First-principles data

We ran DFT (PBEsol) on R8 Si (R-3) and found that its volume is 17.7 Å³/atom. Experiment gives Si (Fd-3m) a volume of 20.02 Å³/atom (298 K, diffraction).